Computed values

compound	space group	case	experiment	theory	remark	result
NbVCN	P3m1	-	-	PBEsol	-	V/N 10 Å³ per atom
Ge2SSe	-	sheet	-	HSE06	-	ionization energy 4.9 eV
Pd5Ti3	P4/mmm	(110) surface plane, 11.7 Å film	-	PBE	-	theoretical VBM–CBM gap 0.0 eV
Cu5Ca	P6/mmm	-	-	vdW-DF-cx	-	formation energy -0.1 eV per atom
NbSe2	P6_3/mmc	sheet, 2 layers	-	PBE+D3(BJ)	doubtful	work function φ 5.5 eV
Al5Cu	-	(001) film, about 13 Å thick ({111} on the underlying cubic axes), with Pt for the outermost Al	-	LDA	-	theoretical VBM–CBM gap 0.0 eV
α-PtTi	-	-	PtTi (Pm-3m): volume 16.26 Å³/atom (diffraction)	MACE-MPA-0 (machine-learned potential)	-	V/N 16 Å³ per atom
RuMoV2	Fm-3m	-	-	vdW-DF	-	density of states within about 0.4 eV of the Fermi energy 0.683 states/eV per atom
Pt2Ni5	R-3m	Fe substituting for Ni (site 1 of 3), 20% Fe	-	PBEsol	-	density of states within about 0.4 eV of the Fermi energy 1.290 states/eV per atom; spin polarisation in the vicinity of the Fermi level -57.66 %; net spin magnetic moment per cell 6.013 μ_B; largest single-site spin moment (m_max) 2.733 μ_B
γ′-Ni3Al	-	-	shear modulus 77.3 GPa (L1_2), Young's modulus 203.1 GPa (cubic L12, ceramic, 300 K), Poisson's ratio 0.305 (polycrystal, 298 K)	MACE-MPA-0 (machine-learned potential)	-	G_VRH 75.22 GPa; Hill Young's modulus EH 195.2 GPa; ΔE_mix vs. Fm-3m Ni and Fm-3m Al -426.2 meV atom⁻¹; isotropic Poisson ratio (VRH) 0.297; vL (polycrystal) 5.910 km/s; isotropic aggregate VS 3.174 km/s
Al	Fm-3m	(110) surface plane, 11.4 Å film	-	PBEsol	-	density of states within about 0.2 eV of the Fermi energy 0.463 states/eV per atom
GeSnSi2O8	P2/m	-	-	optB86b-vdW	-	me* 0.30 mₑ